| formula | symmetry | system | measured | method | remark | result |
|---|---|---|---|---|---|---|
| cristobalite-type BPO₄ | - | - | a = 4.332, c = 6.64 Å (high-cristobalite type, X-ray diffraction), density = 2.807 g/cm³ (tetragonal, X-ray density, hydrothermally grown) | DFT (PBEsol) | - | cell length a 4.380 Å; cell parameter along the c axis 6.680 Å; ρ 2.741 g cm⁻³; average nearest-neighbour interatomic distance 1.481 Å |
| rock-salt MgS | - | at 10 GPa | MgS (Fm-3m) at ambient pressure: density = 2.68 g/cm³ (pycnometry); MgS (cubic, Fm-3m) at ambient pressure: a = 5.2 Å (298 K) | DFT (PBEsol) | - | cell length a 5.004 Å; ρ 2.987 g cm⁻³; average nearest-neighbour interatomic distance 2.502 Å; shortest bond length from Mg to its first coordination sphere 2.502 Å; largest Mg–ligand distance in the first coordination shell 2.502 Å; volumetric strain -9.752 % |
| Pt₂Al₃ | P-3m1 | - | a = 4.207, c = 5.173 Å (Ni2Al3 type, powder XRD with LaB6 standard); Pt2Al3 (phase not stated): density = 9.862 g/cm³ (phase stable below 1794 K, X-ray) | DFT (PBEsol) | - | cell length a 4.203 Å; cell parameter along the c axis 5.187 Å; ρ 9.860 g cm⁻³; average nearest-neighbour interatomic distance 2.514 Å |
| B1 BaSe | - | - | a = 6.6 Å (cubic, 298 K), density = 5.02 g/cm³ (B1) | DFT (PBEsol) | - | cell length a 6.558 Å; ρ 5.094 g cm⁻³; average nearest-neighbour interatomic distance 3.279 Å; shortest bond length from Se to its first coordination sphere 3.279 Å; largest Se–ligand distance in the first coordination shell 3.279 Å |
| NaCl-type SrTe | - | - | a = 6.66 Å (cF8), density = 4.83 g/cm³ (rock-salt) | DFT (PBEsol) | - | cell length a 6.606 Å; ρ 4.958 g cm⁻³; average nearest-neighbour interatomic distance 3.303 Å; shortest bond length from Sr to its first coordination sphere 3.303 Å; largest Sr–ligand distance in the first coordination shell 3.303 Å |
| In2AlN3 | P-3m1 | - | - | DFT (PBEsol) | - | cell length a 3.143 Å; cell parameter along the c axis 7.782 Å; ρ 7.447 g cm⁻³; average nearest-neighbour interatomic distance 2.199 Å |
| ScAgSe₂ | P-3m1 | +0.75% biaxial strain in the (0001) plane | unstrained ScAgSe2 (orthorhombic, AgErSe2 type, P212121): density = 5.33 g/cm³ (X-ray density) | DFT (PBEsol) | - | cell length a 3.886 Å; cell parameter along the c axis 6.418 Å; ρ 6.149 g cm⁻³; average nearest-neighbour interatomic distance 2.736 Å; shortest bond length from Sc to its first coordination sphere 2.714 Å; largest Sc–ligand distance in the first coordination shell 2.714 Å |
| AlB2-type TiB₂ | - | -1.2% uniaxial strain along [1-100] | unstrained TiB2 (hexagonal, P6/mmm): a = 3.032, c = 3.231 Å; unstrained TiB2 (hexagonal, hP3, P6/mmm): density = 4.5 g/cm³ | DFT (PBEsol) | - | cell length a 2.991 Å; cell parameter along the c axis 3.193 Å; ρ 4.635 g cm⁻³; average nearest-neighbour interatomic distance 1.932 Å; shortest bond length from Ti to its first coordination sphere 2.346 Å; largest Ti–ligand distance in the first coordination shell 2.361 Å |
| HfRh3 | Pm-3m | - | a = 3.912 Å (experimental value quoted from earlier work) | DFT (PBEsol) | - | cell length a 3.894 Å; ρ 13.70 g cm⁻³; average nearest-neighbour interatomic distance 2.754 Å |
| breithauptite (NiSb) | - | -1.5% uniaxial strain along [0001] | unstrained NiSb (breithauptite, P63/mmc): density = 8.23 g/cm³ (specific gravity); unstrained NiSb (breithauptite, niccolite type, P63/mmc): a = 3.942, c = 5.155 Å (298 K, X-ray diffraction) | DFT (PBEsol) | - | cell length a 3.934 Å; cell parameter along the c axis 4.996 Å; ρ 8.951 g cm⁻³; average nearest-neighbour interatomic distance 2.545 Å; shortest bond length from Sb to its first coordination sphere 2.592 Å; largest Sb–ligand distance in the first coordination shell 2.592 Å |
| HT-LiCoO₂ | - | - | a = 2.82, c = 14.06 Å (layered), density = 5.1 g/cm³ (α-NaFeO2 type, theoretical (X-ray) density) | DFT (PBEsol) | - | cell length a 2.815 Å; cell parameter along the c axis 13.82 Å; ρ 5.143 g cm⁻³; average nearest-neighbour interatomic distance 1.952 Å; shortest bond length from O to its first coordination sphere 1.908 Å; largest O–ligand distance in the first coordination shell 2.083 Å |
| L12 Pt3Sn | Pm-3m | at 12 GPa | Pt3Sn (ordered Cu3Au type, Pm-3m) at ambient pressure: a = 3.993 Å | DFT (PBEsol) | - | cell length a 3.946 Å; ρ 19.03 g cm⁻³; average nearest-neighbour interatomic distance 2.790 Å; shortest bond length from Sn to its first coordination sphere 2.790 Å; largest Sn–ligand distance in the first coordination shell 2.790 Å; volumetric strain -4.495 % |
| 2H-AgGaO2 | P63/mmc | - | - | DFT (PBEsol) | - | cell length a 2.988 Å; cell parameter along the c axis 12.34 Å; ρ 7.293 g cm⁻³; average nearest-neighbour interatomic distance 2.018 Å |
| BaMg2Sb2 | P-3m1 | +0.8% biaxial strain in the (0001) plane | unstrained BaMg2Sb2 (Al2CaSi2 type, P-3m1): a = 4.77, c = 8.1 Å (X-ray diffraction), density = 4.47 g/cm³ (X-ray density) | DFT (PBEsol) | - | cell length a 4.800 Å; cell parameter along the c axis 8.015 Å; ρ 4.459 g cm⁻³; average nearest-neighbour interatomic distance 3.016 Å; shortest bond length from Sb to its first coordination sphere 2.897 Å; largest Sb–ligand distance in the first coordination shell 2.908 Å |
| KF | Fm-3m | - | a = 5.344 Å (NaCl structure, 298 K), density = 2.5 g/cm³ (specific gravity) | DFT (PBEsol) | - | cell length a 5.309 Å; ρ 2.578 g cm⁻³; average nearest-neighbour interatomic distance 2.655 Å; mean separation ⟨d⟩ between fluorine and its 6 closest neighbors 2.655 Å |
| wurtzite GaN | P6₃mc | -3% uniaxial strain along [0001] | unstrained GaN (hexagonal, P63mc): a = 3.189, c = 5.185 Å; unstrained GaN (wurtzite, P63mc): density = 6.1 g/cm³ (300 K) | DFT (PBEsol) | - | cell length a 3.204 Å; cell parameter along the c axis 5.030 Å; ρ 6.219 g cm⁻³; average nearest-neighbour interatomic distance 1.930 Å; shortest bond length from N to its first coordination sphere 1.930 Å; largest N–ligand distance in the first coordination shell 1.940 Å |
| hcp Mg | P6₃/mmc | - | a = 3.209, c = 5.211 Å (hcp) | DFT (PBEsol) | doubtful: the k-mesh, or the interpolation on it, may be too coarse | cell length a 3.169 Å; cell parameter along the c axis 5.171 Å |
| cuprite (Cu₂O) | - | - | a = 4.27 Å (cuprite, 299 K), density = 6.1 g/cm³ (Cu2O type, 293 K, X-ray density) | DFT (r2SCAN) | - | cell length a 4.257 Å; ρ 6.160 g cm⁻³; average nearest-neighbour interatomic distance 1.843 Å; shortest bond length from O to its first coordination sphere 1.843 Å; largest O–ligand distance in the first coordination shell 1.843 Å |
| B1 CaTe | - | -1% biaxial strain in the (111) plane | unstrained CaTe (B1, Fm-3m): density = 4.33 g/cm³; unstrained CaTe (NaCl type, Fm-3m): a = 6.35 Å (298 K) | DFT (PBEsol) | - | cell length a 6.268 Å; ρ 4.524 g cm⁻³; average nearest-neighbour interatomic distance 3.134 Å; shortest bond length from Te to its first coordination sphere 3.134 Å; largest Te–ligand distance in the first coordination shell 3.134 Å; ε_zz (z normal to the (111) plane) 0.858 % |
| TiAgAl2 | P4/mmm | - | - | DFT (PBEsol) | - | cell length a 4.071 Å; cell parameter along the c axis 3.792 Å; ρ 5.539 g cm⁻³; average nearest-neighbour interatomic distance 2.782 Å |
| delafossite CuAlO₂ | R-3m | at 4 GPa | CuAlO2 (rhombohedral, R-3m) at ambient pressure: a = 2.864, c = 16.95 Å, density = 5.104 g/cm³ (X-ray) | DFT (PBEsol) | - | cell length a 2.824 Å; cell parameter along the c axis 16.87 Å; ρ 5.238 g cm⁻³; average nearest-neighbour interatomic distance 1.858 Å; shortest bond length from Cu to its first coordination sphere 1.846 Å; largest Cu–ligand distance in the first coordination shell 1.846 Å |
| Nowotny–Juza LiZnN | - | +3% biaxial strain in the (111) plane | unstrained LiZnN (antifluorite type, F-43m): density = 4.61 g/cm³; unstrained LiZnN (fluorite type, F-43m): a = 4.877 Å | DFT (PBEsol) | - | cell length a 4.929 Å; ρ 4.796 g cm⁻³; average nearest-neighbour interatomic distance 2.066 Å; shortest bond length from Zn to its first coordination sphere 2.073 Å; largest Zn–ligand distance in the first coordination shell 2.154 Å; ε_zz (z normal to the (111) plane) -1.791 % |
| Sr2ZnN2 | I4/mmm | at 10 GPa | Sr2ZnN2 (I4/mmm) at ambient pressure: a = 3.857, c = 12.935 Å (diffraction) | DFT (PBEsol) | - | cell length a 3.675 Å; cell parameter along the c axis 12.35 Å; ρ 5.348 g cm⁻³; average nearest-neighbour interatomic distance 2.057 Å; shortest bond length from Sr to its first coordination sphere 2.454 Å; largest Sr–ligand distance in the first coordination shell 2.602 Å |
| Ti₄CN₃ | Pm-3m | - | - | DFT (PBEsol) | - | cell length a 4.224 Å; ρ 5.409 g cm⁻³; average nearest-neighbour interatomic distance 2.112 Å |
| CaC₂-I | - | at 10 GPa | CaC2 (C11 tetragonal, I4/mmm) at ambient pressure: a = 3.87, c = 6.37 Å; CaC2 (I4/mmm) at ambient pressure: density = 2.22 g/cm³ (specific gravity) | DFT (r2SCAN) | - | cell length a 3.679 Å; cell parameter along the c axis 6.237 Å; ρ 2.522 g cm⁻³; average nearest-neighbour interatomic distance 1.664 Å; shortest bond length from Ca to its first coordination sphere 2.495 Å; largest Ca–ligand distance in the first coordination shell 2.675 Å |
| MAX-phase Ti₂CGe | - | +3% biaxial strain in the (0001) plane | unstrained Ti2CGe (P63/mmc): a = 3.079 Å (powder), density = 5.68 g/cm³ (theoretical density from lattice parameters) | DFT (PBEsol) | - | cell length a 3.145 Å; cell parameter along the c axis 12.65 Å; ρ 5.529 g cm⁻³; average nearest-neighbour interatomic distance 2.284 Å; shortest bond length from C to its first coordination sphere 2.135 Å; largest C–ligand distance in the first coordination shell 2.135 Å |
| hcp Ag | P6₃/mmc | at 4.5 GPa | Ag (Fm-3m) at ambient pressure: density = 10.5 g/cm³ (pure); Ag (P63/mmc) at ambient pressure: a = 2.93, c = 4.79 Å (diffraction) | DFT (PBEsol) | - | cell length a 2.819 Å; cell parameter along the c axis 4.681 Å; ρ 11.12 g cm⁻³; average nearest-neighbour interatomic distance 2.819 Å; shortest bond length from Ag to its first coordination sphere 2.819 Å; largest Ag–ligand distance in the first coordination shell 2.851 Å |
| ScGaN₂ | P3m1 | -1.5% biaxial strain in the (0001) plane | - | DFT (PBEsol) | - | cell length a 3.308 Å; cell parameter along the c axis 5.312 Å; ρ 4.707 g cm⁻³; average nearest-neighbour interatomic distance 1.976 Å; shortest bond length from Ga to its first coordination sphere 1.945 Å; largest Ga–ligand distance in the first coordination shell 1.994 Å |
| Ruddlesden-Popper Sr₂TiO₄ | - | at 4 GPa | Sr2TiO4 (I4/mmm) at ambient pressure: density = 4.7 g/cm³; Sr2TiO4 (K2MgF4 type, I4/mmm) at ambient pressure: a = 3.884, c = 12.6 Å | DFT (PBEsol) | - | cell length a 3.844 Å; cell parameter along the c axis 12.41 Å; ρ 5.200 g cm⁻³; average nearest-neighbour interatomic distance 2.081 Å; shortest bond length from O to its first coordination sphere 1.922 Å; largest O–ligand distance in the first coordination shell 1.979 Å |
| 2H-SiC | - | -1.2% uniaxial strain along [0001] | unstrained SiC (2H wurtzite, P63mc): density = 3.2 g/cm³ (single crystal, X-ray density, X-ray diffraction); unstrained SiC (α, wurtzite, P63mc): a = 3.081, c = 5.039 Å | DFT (PBEsol) | - | cell length a 3.081 Å; cell parameter along the c axis 4.990 Å; ρ 3.246 g cm⁻³; average nearest-neighbour interatomic distance 1.881 Å; shortest bond length from C to its first coordination sphere 1.881 Å; largest C–ligand distance in the first coordination shell 1.883 Å |
| ZnSiN₂ | R-3m | +1.6% biaxial strain in the (0001) plane | - | DFT (PBEsol) | - | cell length a 2.863 Å; cell parameter along the c axis 14.79 Å; ρ 5.764 g cm⁻³; average nearest-neighbour interatomic distance 2.002 Å; shortest bond length from Si to its first coordination sphere 1.934 Å; largest Si–ligand distance in the first coordination shell 1.934 Å |
| NaN3 | R-3m | - | a = 3.646, c = 15.214 Å (F5_1, trigonal), density = 1.85 g/cm³ (298 K) | DFT (PBEsol) | - | cell length a 3.637 Å; cell parameter along the c axis 15.26 Å; ρ 1.853 g cm⁻³; average nearest-neighbour interatomic distance 1.513 Å; shortest bond length from N to its first coordination sphere 1.183 Å; largest N–ligand distance in the first coordination shell 1.183 Å |